Simulation summary

- cubic C3NZr4 in Pm-3m: PBE ΔE_f -1.18 eV/atom
- defect chalcopyrite In2Se4Zn: PET-OMat-S+D3(BJ) (machine-learned potential) G_VRH 18.71 GPa, polycrystalline Young's modulus (Hill) 47.48 GPa, elastic constant C11 49.62 GPa, elastic constant C12 28.97 GPa, elastic constant C13 26.28 GPa, elastic constant C33 46.30 GPa
- (010) monoclinic ordered Hf0.5Ti0.5O2 surface in P2_1/m, film thickness 5.5 Å: PBEsol (remark: doubtful: it includes the strain energy of another functional's geometry) surface energy 1.10 J/m^2
- tetragonal CFe2In2Se in P4mm, substitutional chlorine on the selenium site, 1/4 substitution: PET-OMat-S (machine-learned potential) ΔE_sub 0.67 eV
- rhombohedral CrSiTe3 in R-3: r²SCAN+rVV10 (remark: doubtful: the result may have an error that comes from the set-up or the analysis) electron effective mass m* 0.37 m_e
- orthorhombic O4SnTi in Cmmm: HSE06 calculated energy band gap 3.20 eV
- orthorhombic AsO5V in Pmn2_1: MACE-MPA-0+D3(BJ) (machine-learned potential) bulk elastic modulus 54 GPa
- monoclinic ordered W0.5Mo0.5SSe in Cm, 2D form, 1L: PET-OMAD-S+D3(BJ) (machine-learned potential) cleavage energy 0.88 J/m^2
- BiNa, thin film exposing the (110) face, slab thickness ca. 14 Å, Miller indices {100} referred to the underlying cubic lattice: PBEsol density of electronic states g(E) within roughly 0.2 eV on either side of the Fermi level 0.452 states/eV per atom
- (100) monoclinic Hf5N6Nb surface in C2/m, film thickness 9.5 Å: PBEsol WF 3.67 eV
- tetragonal KNbO3, substitutional rubidium on the potassium site, 1/8 substitution: PBE calculated largest eigenvalue gap in the neighborhood of the Fermi level 1.613 eV, calculated HOMO-LUMO gap 1.613 eV
- monoclinic MoS4Ti in Cm, 2D form, 2-layer slab: PBEsol WF 6.20 eV
- trigonal ordered W0.5Mo0.5Te2 in P-3m1, substitutional vanadium on the molybdenum site, 1/6 substitution: LDA (remark: doubtful: the moment doesn't fit the electron count, so bands are partly filled on this k-mesh) total spin moment per cell 0.565 μ_B, highest spin magnetic moment among all atomic sites 0.292 μ_B
- (001) tetragonal LuNaO2 surface in I4_1/amd, film thickness 5.0 Å: vdW-DF-C09 calculated energy band gap 3.11 eV
- InGaSSe in R3m: LDA (VWN) directionally averaged hole effective mass (harmonic mean) 0.228 m_e
- rhombohedral BiSbSeTe2 in R3m, 2D form, 3-layer slab: r²SCAN+D4 (remark: doubtful) E_vac − E_CBM 4.35 eV
- (010) orthorhombic Si4TiV surface in Amm2, film thickness 6.9 Å: revPBE WF 4.21 eV
- trigonal ordered Sn0.5Ge0.5 in P-3m1, substitutional antimony on the germanium site, 1/18 substitution: PBEsol density of electronic states g(E) within roughly 0.4 eV on either side of the Fermi level 0.268 states/eV per atom
- trigonal AlCaCuSb2 in P3m1: MACE-MPA-0 (machine-learned potential) G_VRH 18.62 GPa, polycrystalline Young's modulus (Hill) 49.07 GPa, elastic constant C11 92.02 GPa, elastic constant C12 38.87 GPa, elastic constant C13 26.60 GPa, elastic constant C33 54.07 GPa
- (0001) hexagonal Au3Sc surface in P6_3/mmc, film thickness 4.8 Å: LDA (remark: doubtful: it includes the strain energy of another functional's geometry) surface energy 1.36 J/m^2
- monoclinic Cd2MgO6Zn3 in C2: r²SCAN+D3(BJ)-ATM electron effective mass m* 0.18 m_e
- AgAl in P-6m2, Pd substituting for Ag, 5.56% Pd: PBE lattice parameter a 2.954 Å, lattice constant c 4.434 Å, avg. dopant–NN distance (12 neighbors) 2.842 Å, relative change in mean atomic volume -0.873 %
- orthorhombic AlGa2N3 in Immm, substitutional carbon on the nitrogen site (site 2 of 2), 16.7% C-doped: r2SCAN lattice parameter a 2.934 Å, lattice parameter b 4.235 Å, lattice constant c 8.926 Å, avg. dopant–NN distance (6 neighbors) 2.101 Å, relative change in mean atomic volume 2.307 %
- rhombohedral ordered ScGa0.5Al0.5O3 in R3, neutral scandium vacancy (site 1 of 2), 40-atom supercell: LDA total spin moment per cell 2.999 μ_B, highest spin magnetic moment among all atomic sites 0.315 μ_B
- zincblende BP, substitutional sulfur on the phosphorus site, 1/16 substitution: PBEsol calculated largest eigenvalue gap in the neighborhood of the Fermi level 1.136 eV, calculated HOMO-LUMO gap 0.000 eV [measured: undoped BP (F-43m): band gap = 2.0 eV (298 K)]
- (010) monoclinic GeN4Si2 surface in P2_1/m, film thickness 5.9 Å: PBE E_vac − E_CBM 4.49 eV
- monoclinic AsPS6V2 in Cm, 2D form, 1L: LDA density of electronic states g(E) within roughly 0.2 eV on either side of the Fermi level 0.548 states/eV per atom, spin polarisation in the vicinity of the Fermi level 99.57 %, highest spin magnetic moment among all atomic sites 2.107 μ_B
- monoclinic ordered Cd0.5Mg0.5Cl2 in C2/m, 2D form, 1L: PBE+D3(BJ) (remark: doubtful) directionally averaged hole effective mass (harmonic mean) 1.120 m_e
- orthorhombic NiSi2Ti in Pmn2_1: SevenNet-l3i5 (machine-learned potential) mean atomic volume 13.3 Å3/atom
- tungstenite (S2W) in P6_3/mmc, 2D form, 3-layer slab: PBE0@PBE E_vac − E_VBM 5.81 eV [measured: S2W (R3m): ionisation energy = 5.74 eV (film, 1 layer)]
- orthorhombic AlGaO3 in Pmn2_1: PBE (remark: doubtful: it includes the strain energy of another functional's geometry) ΔE_f -2.20 eV/atom
- ScZnAlO4 in R3m, (11-20) surface, 6.4 Å film: LDA E_vac − E_CBM 3.17 eV